First-principles data

## Nd2Pt3Sn5 [Cmc21]
DFT (r2SCAN) results
remark: 4f moments left out
net magnetic moment μ: 0.00 μ_B/atom

## Y$_{2}$MnFeO$_{6}$ [P2$_{1}$/c], double counting: following, kelvin: 600
PBEsol+DMFT at 600 K, paramagnetic results
E$_{g}$ (DMFT, paramagnetic): 0.9 eV
maximum single-axis long-lived local moment of the paramagnetic phase from DMFT: 4.67 μ_B
highest DMFT-calculated instantaneous local moment along the quantization axis: 4.71 μ_B

## ordered CdTe$_{0.8}$S$_{0.2}$ [R3m]
r2SCAN's bands fitted to HSE06's (with spin-orbit coupling) results
SOC-included HSE06 gap of the input bands: 0.84 eV

## 2H-niobium diselenide
r2SCAN, from the Fermi surface results
direction-averaged plasma frequency: 3.03 eV
experiment: plasma energy = 2.71 eV (in the basal plane, from the integrated optical conductivity, on a single crystal)

## Cu$_{2}$BeGeS$_{4}$ [I$\bar{4}$2m]
HISS results
calculated HISS band gap: 2.00 eV
offset of the lowest direct gap above the band gap calculated with HISS: 0.12 eV

## CuAlCl4 [P-42c]
r2SCAN+rVV10 results
formation energy per atom: -1.44 eV atom⁻¹

## ordered RaHf$_{0.75}$Ti$_{0.25}$O$_{3}$ [P4/mmm]
G0W0@r2SCAN results
hole Fermi-surface complexity factor from one-shot GW: 1.0
assured hole complexity factor (G0W0): 0.9
assured DOS mass m$_{d}$* for holes from G₀W₀: 1.60 m_e

## Ge5Te6 [R-3m], (0001) surface
DFT (PBEsol) results
E$_{surf}$: 0.10 J/m2

## Sc$_{3}$AsTe$_{2}$ [C2/m], wavelength: 555, thickness: 200
DFT (PBEsol) results
lowest plasma energy E$_{p}$ over electric-field directions: 2.69 eV
intermediate-to-maximum principal plasma frequency ratio: 0.96
reflectivity at 555 nm: 33 %
plasmonic FOM (−Re ε/Im ε) at 555 nm: 0.00
lightness in CIE L*a*b* colour space: 63.9
red–green coordinate a*: 2

## Lu$_{6}$PtBi$_{2}$ [P$\bar{6}$2m]
DFT (r2SCAN) results
net magnetic moment μ: 0.40 μ_B/atom

## (110)-oriented C$_{6}$O$_{3}$N$_{6}$ surface [P2$_{1}$]
r2SCAN+rVV10 results
E$_{surf}$: 0.18 J/m2

## CuSbS$_{3}$ [P2$_{1}$/c]
r2SCAN+rVV10 with independent particles and HSE06's gap results
polarization anisotropy of the absorption onset: 0.32 eV
electronic contribution to the relative permittivity at the independent-particle level: 9.36
α at λ = 589 nm: 3.95 per μm